## FeRhAl<sub>2</sub> (P4/mmm)
r²SCAN results
average volume per atom: 12.3 Å^3/atom

## NbCoSe<sub>2</sub> (P-4m2), +3.6% biaxial strain in the (001) plane
rVV10+SOC results
total magnetic moment per atom: 0.11 μB/atom

## VMo3Au2 (P1)
HSE06 results
D(E) averaged from about 0.2 eV below to about 0.2 eV above E<sub>F</sub>: 0.499 states/eV per atom

## SnC2O4 (C2/c), -1.5% biaxial strain in the (001) plane
rev-vdW-DF2 results
remark: doubtful
electron band mass: 4.05 mₑ

## Ba2InGaO5 (Cm), +0.5% biaxial strain in the (001) plane
LDA results
theoretical E<sub>g</sub> (direct): 1.994 eV

## V<sub>7</sub>Ir (I4/mmm)
r²SCAN results
theoretical band gap: 0.00 eV

## Sr<sub>2</sub>MoO<sub>5</sub> (C2)
PBEsol results
remark: doubtful
electron band mass: 5.38 mₑ

## TiCo<sub>2</sub>NiAl<sub>2</sub> (Amm2)
PBEsol+DMFT results
largest local d moment surviving at long times in the paramagnet: 0.237 μ_B
largest instantaneous d-shell moment m<sub>inst</sub>: 1.591 μ_B
mass enhancement m*/m: 1.388

## Pb<sub>2</sub>MgSe<sub>3</sub> (Immm), +2% biaxial strain in the (001) plane
HSE06 results
theoretical E<sub>g</sub> (direct): 1.606 eV
direction-averaged hole mass m<sub>h</sub> (harmonic mean): 0.214 mₑ
total energy per atom referenced to zero strain: 6.397 meV atom⁻¹
mean in-plane stress (negative in compression): 1.909 GPa

## CoPt<sub>3</sub> (C2/m), spins up-up-down-down
AM05 results
total magnetic moment per atom: 0.00 μB/atom
observed: Co0.25Pt0.75 (Pm-3m): saturation moment per atom 0.61 μB

## AgInSe<sub>2</sub> (Pm), Pm order with 67% unlike pairs
HSE06 results
theoretical band gap: 0.73 eV
observed: AgInSe2 (chalcopyrite, I-42d): band gap 1.2 eV (direct)

## Ni<sub>3</sub>GeSe<sub>4</sub> (Pc)
r²SCAN results
average volume per atom: 19.7 Å^3/atom

## CuMnS<sub>2</sub> (P6<sub>3</sub>/mmc)
PBEsol results
average volume per atom: 15.7 Å^3/atom

## Fe7Pt2Co5 (P4/mmm)
PET-OMat-S (machine-learned potential) results
remark: without LO-TO splitting
ω<sub>max</sub>(Γ): 270 1/cm

## Ta<sub>2</sub>GaC (R-3m)
PBEsol results
average volume per atom: 14.2 Å^3/atom

## MgZnSn2P4O16 (C2/m)
r2SCAN+rVV10 results
direction-averaged hole mass m<sub>h</sub> (harmonic mean): 1.962 mₑ

## γ-TeO<sub>2</sub>
LDA results
direction-averaged hole mass m<sub>h</sub> (harmonic mean): 3.754 mₑ

## In<sub>2</sub>CoNiBi<sub>2</sub> (R3m), on the lattice of In2CoNiSb2
BEEF-vdW results
D(E) averaged from about 0.2 eV below to about 0.2 eV above E<sub>F</sub>: 0.483 states/eV per atom

## Ta<sub>2</sub>Al<sub>3</sub> (Cmcm), at 5 GPa
r²SCAN results
a-axis lattice constant: 2.793 Å
b-axis length: 25.61 Å
c lattice constant: 4.407 Å
mass per unit volume: 9.329 g/cm³
⟨d<sub>NN</sub>⟩: 2.621 Å
shortest Ta nearest-neighbour distance: 2.707 Å

## BaW2O6 (P-31m)
r²SCAN results
mass per unit volume: 7.142 g/cm³
⟨d<sub>NN</sub>⟩: 2.056 Å
a-axis lattice constant: 5.424 Å
c lattice constant: 5.485 Å
mean Ba-site bond distance (CN = 6): 2.726 Å

## W<sub>3</sub>Si<sub>2</sub> (P4/mbm), -2% biaxial strain in the (001) plane
HSE06 results
theoretical band gap: 0.00 eV

## BiInF<sub>6</sub> (R-3)
r²SCAN results
single-crystal elastic constant C13: 18.79 GPa
single-crystal elastic constant C33: 54.41 GPa
single-crystal elastic constant C44: 29.58 GPa
polycrystalline longitudinal sound velocity: 2.490 km/s
v<sub>t</sub> (polycrystal): 1.583 km/s
Debye temperature Θ<sub>D</sub> from the average sound velocity: 203.7 K

## ordered TaW<sub>0.5</sub>Mo<sub>0.5</sub>N<sub>2</sub> (P3m1), at 8 GPa
r²SCAN results
theoretical band gap: 0.00 eV

## CoAgNi4Al8 (P2/m)
r²SCAN results
D(E) averaged from about 0.4 eV below to about 0.4 eV above E<sub>F</sub>: 0.323 states/eV per atom

## Gd<sub>2</sub>Zn<sub>2</sub>Cu (C2/m)
r²SCAN results
remark: doubtful: it relaxed to a cell whose proportions differ from the given one's by over 8%
D(E) averaged from about 0.2 eV below to about 0.2 eV above E<sub>F</sub>: 0.809 states/eV per atom
spin polarisation of the electronic states near the Fermi level: 14.22 %
G<sub>Hill</sub>: 21.84 GPa
Young's modulus (Voigt–Reuss–Hill average): 59.07 GPa
highest spin moment of any atom: 7.506 μ_B
ν (Hill average): 0.352

## La<sub>2</sub>YAu<sub>3</sub>O<sub>6</sub> (C2/m)
PBEsol results
mean Au-site bond distance (CN = 2): 1.994 Å

## Ga4AlN2As3 (R3m), +2% uniaxial strain along [1-100]
SevenNet-l3i5 (machine-learned potential) results
average volume per atom: 18.3 Å^3/atom

## Pd2Ge3 (P63/mmc)
PET-OMAD-S (machine-learned potential) results
ΔH<sub>f</sub>: -0.33 eV/atom

## LiCaCl<sub>3</sub> (Cmc2<sub>1</sub>), +1.12% shear strain between [001] and [010]
DD-PBE0 results
theoretical band gap: 8.19 eV

## BaCr<sub>2</sub>O<sub>4</sub> (I4<sub>1</sub>/amd), on the lattice of BaMo2O4
PBEsol results
highest spin moment of any atom: 2.369 μ_B

## RuIrCo (Pmm2)
PBEsol results
average volume per atom: 12.6 Å^3/atom

## Sr2HfSnO6 (C2/m), at 10 GPa
r²SCAN results
a-axis lattice constant: 9.768 Å
b-axis length: 5.641 Å
c lattice constant: 5.699 Å
mass per unit volume: 7.395 g/cm³
⟨d<sub>NN</sub>⟩: 2.114 Å
mean Sn-site bond distance (CN = 6): 2.027 Å